MoN (P63/mmc), V substituting for Mo (site 1 of 2), 1 in 16 | GGA-PBEsol | a: 2.822 Å | c: 11.26 Å | average of the 6 shortest interatomic distances from the doping site: 2.087 Å | volume change per atom: -0.973 %
Li9Bi2Sb (Immm) | BLYP | polycrystalline longitudinal sound velocity: 3.478 km s⁻¹ | polycrystalline shear wave velocity: 2.082 km s⁻¹ | Debye characteristic temperature from elastic data: 256.6 K
Li2AlGaC2 (P-4m2) | r2SCAN+D3(BJ) | mean atomic volume: 9.9 Å³/atom
triclinic In4Al2As3Sb3 (P1), neutral Sb_In center (site 4 of 4), 24-site supercell | LDA | computed occupied-unoccupied gap: 0.000 eV
HfZrSiGeO8 (I-4m2) | MACE-MPA-0 (machine-learned potential) | modulus of rigidity (Hill average): 86.21 GPa | aggregate Young's modulus Y (VRH): 226.2 GPa | c11: 348.4 GPa | c12: 72.74 GPa | c13: 140.8 GPa | c33: 432.0 GPa
cubic Lu2AgTl (Fm-3m) | GGA-PBEsol | a: 7.184 Å
chalcopyrite magnesium silicon arsenide (I-42d), (110) surface plane, t_film = 12.6 Å | HSE06@PBE | computed lowest direct bandgap: 1.643 eV [measured: bulk MgSiAs2 (I-42d): band gap = 1.83 eV]
tetragonal Ti2V2Mn2FeCo (P4mm) | GGA-PBEsol | density of electronic states g(E) within roughly 0.4 eV on either side of the Fermi level: 0.693 states/eV per atom | spin polarisation near the Fermi level: 15.30 % | max. atomic spin moment ms: 0.532 μ_B | mixing energy relative to TiVMnFe and TiVMnCo in the P4mm structure: 1.890 meV atom⁻¹